crystal; space group; system; functional; remark; result; experimental value
tetragonal AlNbRu₂; No. 123; -; DFT-PBE; -; cell volume per atom 14.8 Å³/atom; AlNbRu2 (Fm-3m): volume 14.43 Å³/atom (diffraction)
tetragonal barium ferromolybdate; No. 139; -; DFT-PBEsol; -; net magnetic moment μ 0.40 μB/atom; Ba2FeMoO6 (Fm-3m): saturation moment per atom 0.372 μB (polycrystal, 10 K, SQUID magnetometry)
platinum(IV) sulfide; -; isolated sheet, using the PtSe₂ cell parameters; DFT-r2SCAN; -; ionisation energy 6.49 eV; -
rhombohedral BiSbTe₃; No. 166; under uniaxial strain of +1.5% in the [11̄00] direction; PBE+D3(BJ); doubtful: the gap is so narrow that the bands may be crossed or inverted; calculated energy band gap 0.03 eV; -
2H-Si₀.₅Ge₀.₅; -; ε_biax = +1% in the (0001) plane; DFT (LDA); -; cell volume per atom 21.4 Å³/atom; -
SnSi7C8; P3m1; -; GFN1-xTB (tight binding); -; "hole effective mass mh* harmonically averaged over directions 1.240 m₀; Voigt–Reuss–Hill shear modulus 125.9 GPa; polycrystalline Young's modulus (Hill) 312.5 GPa; second-order elastic constant C11 396.9 GPa; second-order elastic constant C12 126.9 GPa"; -
trigonal TiSi₄C₄Sn; No. 156; -; PET-MAD-S 1.6 (machine-learned potential); -; cell volume per atom 13.2 Å³/atom; -
rhombohedral MgPb; No. 166; using the InPb cell parameters; DFT-PBEsol; -; "Fermi-level density of states 0.464 states/eV per atom; Voigt–Reuss–Hill shear modulus 8.13 GPa; polycrystalline Young's modulus (Hill) 22.05 GPa; second-order elastic constant C11 49.90 GPa; second-order elastic constant C12 21.51 GPa; second-order elastic constant C13 16.58 GPa"; -
EuCd2Ag3; Cmmm; -; SevenNet-0 (machine-learned potential); -; softest optical mode frequency at q = 0 (negative if unstable) 39.86 1/cm; -
tetragonal Sc₂AlN₃; No. 139; -; DFT-PBE; -; "unit-cell parameter a 3.125 angstrom; c 13.07 angstrom; density ρ 4.135 g/cm3; average nearest-neighbour interatomic distance 2.103 angstrom; distance from nitrogen to the closest atom in its first coordination shell 2.083 angstrom; maximum first-shell N–neighbour separation r_max 2.327 angstrom"; -
gallium(II) telluride; -; isolated sheet, uniaxial ΔL/L0 = +6% along the in-plane direction orthogonal to a shortest lattice vector; HSE06@PBE; -; electron affinity χ 3.98 eV; -
rhombohedral ordered PbSe₀.₅Te₀.₅; No. 166; -; PET-MAD-S 1.6 (machine-learned potential); without LO-TO splitting; ω_max(Γ) 120 1/cm; -